First-principles data

zinc-blende GaN in F-43m; PBEsol; hole effective mass (harmonic mean over directions): 0.353 m₀; G_H: 106.9 GPa; Hill-averaged Young's modulus: 269.7 GPa; elastic constant C11: 271.1 GPa; elastic constant C12: 146.9 GPa [measured: C11 = 285 GPa (4.7 K, picosecond acoustics); GaN (F-43m): Young's modulus = 293 GPa (film, Berkovich nanoindentation), C12 = 149 GPa (film, 515 nm, 295 K, surface Brillouin scattering); GaN (P63mc): shear modulus = 123 GPa (isotropic average of measured elastic constants); GaN (hexagonal, P63mc): hole mass = 0.8 m_e (300 K)]
Au5HCl4 in I4/mmm; r2SCAN+D3(BJ) (remark: doubtful: the gap is so narrow that the bands may be inverted); hole effective mass (harmonic mean over directions): 0.611 m₀
OsSbS in P21/c, +4.5% uniaxial strain along [100], other dimensions held; PBEsol; hole effective mass (harmonic mean over directions): 0.594 m₀; uniaxial stress σ (positive in tension): 11.67 GPa
cubic GaAs in F-43m, on the lattice of GaP; WC; hole effective mass (harmonic mean over directions): 0.139 m₀ [measured: unstrained GaAs (F-43m): hole mass = 0.45 m_e (valence band mass)]
Pb6SeTe5 in P-3m1; LAK; hole effective mass (harmonic mean over directions): 0.145 m₀
trigonal ordered GaP0.5As0.5 in P3m1, on the lattice of Al2PAs; PBE; hole effective mass (harmonic mean over directions): 0.143 m₀
tetragonal NbTaK2O6 in P4/mmm, at 8 GPa; rev-vdW-DF2 (remark: doubtful); hole effective mass (harmonic mean over directions): 1.489 m₀
orthorhombic WCdSr2O6 in Imm2; LDA (remark: doubtful); hole effective mass (harmonic mean over directions): 0.655 m₀
orthorhombic ZnPt3O6 in Cmmm, +0.5% uniaxial strain along [100]; r2SCAN (remark: doubtful); hole effective mass (harmonic mean over directions): 0.850 m₀
trigonal Sc2Ge2S5 in P-3m1; LDA; hole effective mass (harmonic mean over directions): 0.536 m₀
orthorhombic CdPt3O6 in Cmmm; rSCAN (remark: doubtful); hole effective mass (harmonic mean over directions): 0.997 m₀
LaCuOSe in P4/nmm, -1.5% biaxial strain in the (110) plane; r2SCAN+D3(BJ); hole effective mass (harmonic mean over directions): 0.677 m₀; E(ε) − E(0): 3.810 meV/atom; average in-plane normal stress (+ tensile, − compressive): -2.240 GPa [measured: LaCuOSe (P4/nmm): hole mass = 1.6 m_e (film, 1.7e+21 carriers per cm³, Mg-doped, degenerate, Drude analysis with Hall data, free-carrier absorption)]